{"formula": "BaIr3Sn2", "sg": "P6/mmm", "xc": "r²SCAN", "volume [Å³/atom]": 21}
{"formula": "C16H28N6O16U2", "sg": "#2", "xc": "r²SCAN+rVV10", "volume [Å³/atom]": 9}
{"formula": "Sr2Zn3Ga", "sg": "Cm", "xc": "r²SCAN", "volume [Å³/atom]": 24}
{"formula": "ZrTi5N4", "sg": "C2/m", "xc": "r²SCAN", "volume [Å³/atom]": 12}
{"formula": "RhPd3Pt4", "sg": "I4/mmm", "xc": "r²SCAN", "volume [Å³/atom]": 15}
{"formula": "Ca2HgAsP", "sg": "#36", "xc": "r²SCAN", "volume [Å³/atom]": 25}
{"formula": "HfZrNiSi2", "sg": "#12", "xc": "r²SCAN", "volume [Å³/atom]": 16}
{"formula": "LiGe3P3", "sg": "Pmc21", "xc": "r²SCAN", "volume [Å³/atom]": 21}
{"formula": "La2Ni3RuGe4", "sg": "#115", "xc": "r²SCAN", "volume [Å³/atom]": 17}
{"formula": "Nb4Rh5Bi5", "sg": "I-4", "xc": "r²SCAN", "volume [Å³/atom]": 22}
{"formula": "LaYGa3", "sg": "#63", "xc": "r²SCAN", "volume [Å³/atom]": 24}
{"formula": "SrCaCdP2", "sg": "#36", "xc": "r²SCAN+rVV10", "volume [Å³/atom]": 25}
{"formula": "HfNi4Al3", "sg": "#166", "xc": "r²SCAN", "volume [Å³/atom]": 13}
{"formula": "MgPtIn5", "sg": "#123", "xc": "r²SCAN", "volume [Å³/atom]": 23}
{"formula": "Sr2FeAs2O6", "sg": "#12", "xc": "r²SCAN+U", "volume [Å³/atom]": 14}
{"formula": "(NH4)2Cu3(PO3F)4", "sg": "P21/c", "xc": "r²SCAN+rVV10", "volume [Å³/atom]": 10, "lab value": "volume = 10.22 Å³/atom (120 K, diffraction)"}
{"formula": "BiIn2CrO6", "sg": "R3", "xc": "r²SCAN+U", "volume [Å³/atom]": 13}
{"formula": "C18H34B2FeN2", "sg": "#2", "xc": "r²SCAN+rVV10", "volume [Å³/atom]": 8}
{"formula": "Ta4SnGeC2", "sg": "#187", "xc": "r²SCAN", "volume [Å³/atom]": 15}
{"formula": "C10H23N2O2PS2", "sg": "P-1", "xc": "r²SCAN+rVV10", "volume [Å³/atom]": 10}
{"formula": "BaNiGe2", "sg": "#166", "xc": "r²SCAN", "volume [Å³/atom]": 22}
{"formula": "Tl2Cu2SnBr6", "sg": "#12", "xc": "r²SCAN+rVV10", "volume [Å³/atom]": 31}
{"formula": "RaPtH3", "sg": "C2/c", "xc": "r²SCAN", "volume [Å³/atom]": 17}
{"formula": "Sc2Mg2Zr", "sg": "I4/mmm", "xc": "r²SCAN", "volume [Å³/atom]": 24}